DFT results

Calculations on cubic Cs2 Ge2 Se5 (P4̄3m, no. 215) with r²SCAN+rVV10 yield an atomic volume of 40 A^3/atom.

Calculations on cubic Mo2 Na1 O6 (Fm3̄m, no. 225) with DFT (r2SCAN) yield an atomic volume of 12 A^3/atom.

With r²SCAN+rVV10, we obtain for cubic Pt1 Sr2 (Fm3̄m, no. 225) an atomic volume of 33 A^3/atom.

With r²SCAN+rVV10, we obtain for rhombohedral Cl3 Ga1 Mg1 (R3c, no. 161) an atomic volume of 23 A^3/atom.

With r²SCAN+D4, we obtain for monoclinic Hg1 O4 W1 (C2/c, no. 15) an atomic volume of 14 A^3/atom. Experiment gives Hg1 O4 W1 (C2/c) a volume of 13.47 Å³/atom (295 K, diffraction).

With DFT (r2SCAN), we obtain for rhombohedral Ir1 Rb1 S2 (R3̄m, no. 166) an atomic volume of 21 A^3/atom.

With DFT (r2SCAN), we obtain for rock-salt CaS an atomic volume of 23 A^3/atom. When it is measured, the volume is 23.03 Å³/atom (diffraction).

With DFT (r2SCAN), we obtain for rhombohedral F6 Lu1 Na3 (R3, no. 146) an atomic volume of 14 A^3/atom.

Calculations on cubic Ra1 Sr1 (Pm3̄m, no. 221) with DFT (r2SCAN) yield an atomic volume of 65 A^3/atom.

With DFT (r2SCAN), we obtain for tetragonal Cu1 Si1 Y1 (I4₁md, no. 109) an atomic volume of 19 A^3/atom. In experiments on Cu1 Si1 Y1 (P63/mmc), the volume is 18.49 Å³/atom (diffraction).

Calculations on monoclinic Cu4 I2 S1 (P2₁, no. 4) with r²SCAN+D4 yield an atomic volume of 22 A^3/atom.

Calculations on tetragonal Mo5 Re3 (P4₂/nnm, no. 134) with DFT (r2SCAN) yield an atomic volume of 15 A^3/atom.

Calculations on monoclinic Mo1 Se4 Ta1 (Cm, no. 8) with r²SCAN+rVV10 yield an atomic volume of 21 A^3/atom.

With DFT (r2SCAN), we obtain for rhombohedral Br3 Li1 Sn1 (R3c, no. 161) an atomic volume of 30 A^3/atom.

With DFT (r2SCAN), we obtain for anti-Th3P4-type La₄Bi₃ an atomic volume of 35 A^3/atom.

With DFT (PBEsol), we obtain for K3Au3P2 (R-3m) an atomic volume of 26 A^3/atom.

With DFT (r2SCAN), we obtain for CsNa(IO3)2 (R3) an atomic volume of 19 A^3/atom.

Calculations on YCu (Pm-3m) with DFT (PBEsol) yield an atomic volume of 20 A^3/atom.

With DFT (r2SCAN), we obtain for monoclinic Ag3 Nb4 O12 Rb1 (C2/m, no. 12) an atomic volume of 15 A^3/atom.

With DFT (r2SCAN), we obtain for hexagonal Cu4 Si2 Zr3 (P6̄2m, no. 189) an atomic volume of 15 A^3/atom. Experimentally, it has a volume of 15.55 Å³/atom (diffraction).

Calculations on tetragonal F2 I4 Te1 (I4/mmm, no. 139) with rev-vdW-DF2 yield an atomic volume of 34 A^3/atom.

With DFT (r2SCAN), we obtain for tetragonal Co1 Si3 Yb1 (I4mm, no. 107) an atomic volume of 15 A^3/atom.

Calculations on orthorhombic Al1 F3 (Imma, no. 74) with DFT (r2SCAN) yield an atomic volume of 12 A^3/atom. As measured, Al1 F3 (R-3c) has a volume of 10.90 Å³/atom (diffraction).

With DFT (r2SCAN), we obtain for monoclinic B3 K1 Na2 O6 (Cc, no. 9) an atomic volume of 12 A^3/atom.

With DFT (r2SCAN), we obtain for cubic Ba2 O6 Pt1 Ti1 (Fm3̄m, no. 225) an atomic volume of 13 A^3/atom.

Calculations on tetragonal Hg2 Li4 Mg1 Pd1 (I4/mmm, no. 139) with DFT (r2SCAN) yield an atomic volume of 16 A^3/atom.

With DFT (r2SCAN), we obtain for orthorhombic Se4 Ta1 (Cccm, no. 66) an atomic volume of 27 A^3/atom.

With rev-vdW-DF2, we obtain for TlF-I an atomic volume of 22 A^3/atom. Experimentally, it has a volume of 21.91 Å³/atom (diffraction).

Calculations on CaYOs2Si2 (P4mm) with DFT (PBE) yield an atomic volume of 20 A^3/atom.

With DFT (r2SCAN), we obtain for rhombohedral Li2 P1 S4 Tm3 (R3̄m, no. 166) an atomic volume of 20 A^3/atom.

Calculations on orthorhombic Cu3 K3 P2 (Cmcm, no. 63) with r²SCAN+rVV10 yield an atomic volume of 23 A^3/atom. In experiments on Cu3 K3 P2 (R-3m), the volume is 23.53 Å³/atom (diffraction).

With DFT (PBEsol), we obtain for orthorhombic Ac1 Nb1 O3 (Imma, no. 74) an atomic volume of 13 A^3/atom.